DFT results

| crystal | space group | system | functional | remark | result | measured |
|---|---|---|---|---|---|---|
| CdGeSe₂ | P4/mmm | - | SevenNet-0 (machine-learned potential) | - | lowest optical phonon at the zone centre (negative if imaginary) -130.5 cm⁻¹ | - |
| Y₄Rh₃Pd | P4/mmm | - | HSE06 | - | lowest optical phonon at the zone centre (negative if imaginary) 87.04 cm⁻¹ | - |
| B2 CoFe | Pm3̄m | -3% (111) biaxial strain | GGA-PBEsol | - | lowest optical phonon at the zone centre (negative if imaginary) 243.8 cm⁻¹ | - |
| NiAl4Ga | P4/mmm | on the lattice of NiAl4Si | HSE06 | - | lowest optical phonon at the zone centre (negative if imaginary) 153.6 cm⁻¹ | - |
| yttrium monoaluminate | Imma | under uniaxial strain of -1% in the [100] direction | r²SCAN | - | lowest optical phonon at the zone centre (negative if imaginary) 99.70 cm⁻¹; mean electronic relative permittivity 3.936; long-wavelength refractive index (mean over directions) 1.984 | unstrained YAlO3 (Pnma): refractive index 1.97 (mean index); unstrained YAlO3 (orthorhombic distorted perovskite (Pbnm), Pnma): electronic permittivity 3.7 (single crystal, along c, 300 K, spectroscopic ellipsometry) |
| CaMgCu | I4mm | - | PET-OMat-S (machine-learned potential) | - | lowest optical phonon at the zone centre (negative if imaginary) 129.0 cm⁻¹ | - |
| RhSn | P6₃/mmc | - | LDA | - | lowest optical phonon at the zone centre (negative if imaginary) 149.6 cm⁻¹ | - |
| MgVAsO₂F₈ | Cm | - | PET-OMat-S+D3(BJ) (machine-learned potential) | - | lowest optical phonon at the zone centre (negative if imaginary) 40.44 cm⁻¹ | - |
| Ti2Pt2Ni2InAl | P-4m2 | at 3 GPa | GGA-PBEsol | - | lowest optical phonon at the zone centre (negative if imaginary) 69.19 cm⁻¹ | - |
| Mg2BrI3 | Pm | -3% uniaxial strain along [010] | LDA | - | lowest optical phonon at the zone centre (negative if imaginary) 63.40 cm⁻¹ | - |
| BaMg2Cu2 | I4/mmm | +0.75% uniaxial strain along [001] | SG4 | - | lowest optical phonon at the zone centre (negative if imaginary) 97.73 cm⁻¹ | - |
| LiKSO4 | I-4 | on the lattice of LiAgSO4 | r²SCAN+D3(BJ) | - | lowest optical phonon at the zone centre (negative if imaginary) -96.45 cm⁻¹; mean electronic relative permittivity 2.158; long-wavelength refractive index (mean over directions) 1.469; birefringence (extraordinary less ordinary index) -0.003 | unstrained LiKSO4 (II, P63): size of the birefringence 0.0006 (at 546.1 nm); unstrained LiKSO4 (P63): refractive index 1.4697 (single crystal, at 656 nm, in the basal plane) |
| IrPtSi | F4̄3m | - | vdW-DF3-opt2 | - | lowest optical phonon at the zone centre (negative if imaginary) 183.4 cm⁻¹ | - |
| MoCo₃ | P6₃/mmc | in the unit cell of MoRh₃ | r²SCAN | doubtful | lowest optical phonon at the zone centre (negative if imaginary) -107.1 cm⁻¹ | - |
| InSeH | P1 | - | rev-vdW-DF2 | - | lowest optical phonon at the zone centre (negative if imaginary) -55.39 cm⁻¹ | - |
| BeMg3S2Se2 | R3m | - | GGA-PBEsol | - | lowest optical phonon at the zone centre (negative if imaginary) 40.14 cm⁻¹; mean electronic relative permittivity 4.788; long-wavelength refractive index (mean over directions) 2.188; birefringence (extraordinary less ordinary index) -0.029 | - |
| BaPdZn₂Ga | Imm2 | 2 GPa | r²SCAN | - | lowest optical phonon at the zone centre (negative if imaginary) 40.60 cm⁻¹ | - |
| BaYNi₂Si₂ | P4mm | - | r²SCAN | doubtful: it relaxed to a cell whose proportions differ from the given one's by over 8% | lowest optical phonon at the zone centre (negative if imaginary) 84.70 cm⁻¹ | - |
| Mg₄LaCd | P4/mmm | - | HSE06 | - | lowest optical phonon at the zone centre (negative if imaginary) 64.39 cm⁻¹ | - |
| TiPtAg | I4mm | - | r²SCAN | - | lowest optical phonon at the zone centre (negative if imaginary) 125.8 cm⁻¹ | - |
| SnGe₅S₂Te₄ | Cm | under uniaxial strain of +1% in the [100] direction | r²SCAN | - | lowest optical phonon at the zone centre (negative if imaginary) 24.97 cm⁻¹ | - |
| aluminium diboride | P6/mmm | - | r²SCAN | - | lowest optical phonon at the zone centre (negative if imaginary) 301.1 cm⁻¹ | - |
| LuInSe₂ | Amm2 | - | SevenNet-0 (machine-learned potential) | doubtful: it relaxed to a cell whose proportions differ from the given one's by over 8% | lowest optical phonon at the zone centre (negative if imaginary) 30.26 cm⁻¹ | - |
| Ta₄NiCo | I422 | - | GGA-PBEsol | - | lowest optical phonon at the zone centre (negative if imaginary) 72.32 cm⁻¹ | - |
| WMoSi₂C₄ | P3m1 | - | PET-OMat-S (machine-learned potential) | - | lowest optical phonon at the zone centre (negative if imaginary) 53.85 cm⁻¹ | - |
| RuMo₃C₂N₂ | P3̄m1 | - | MACE-MPA-0 (machine-learned potential) | - | lowest optical phonon at the zone centre (negative if imaginary) 84.87 cm⁻¹ | - |
| dizirconium silicide | I4/mcm | -0.8% (001) biaxial strain | PET-OMat-S (machine-learned potential) | - | lowest optical phonon at the zone centre (negative if imaginary) 135.1 cm⁻¹ | - |
| In2SSe2 | Cm | - | GGA-PBEsol | - | lowest optical phonon at the zone centre (negative if imaginary) 22.75 cm⁻¹ | - |
| Sc₂In₃Ga₃N₈ | P3m1 | - | PET-OMAD-S (machine-learned potential) | - | lowest optical phonon at the zone centre (negative if imaginary) 40.74 cm⁻¹; mean lattice thermal conductivity at 300 K 38.36 W/(m K); lattice thermal conductivity across the c axis at 300 K 49.32 W/(m K); lattice thermal conductivity along the c axis at 300 K 16.44 W/(m K); mean lattice thermal conductivity at 300 K with a single isotope of each element 39.52 W/(m K) | - |
| rutile SnO2 | P42/mnm | - | rigid-ion Morse (force field) | - | lowest optical phonon at the zone centre (negative if imaginary) 171.3 cm⁻¹ | - |
| MoPt4 | I4/m | +0.5% biaxial strain in the (001) plane | GGA-PBEsol | - | lowest optical phonon at the zone centre (negative if imaginary) 116.8 cm⁻¹ | - |
| Hf3S5Se | Cm | - | HSE06+D3(BJ) | - | lowest optical phonon at the zone centre (negative if imaginary) 54.21 cm⁻¹ | - |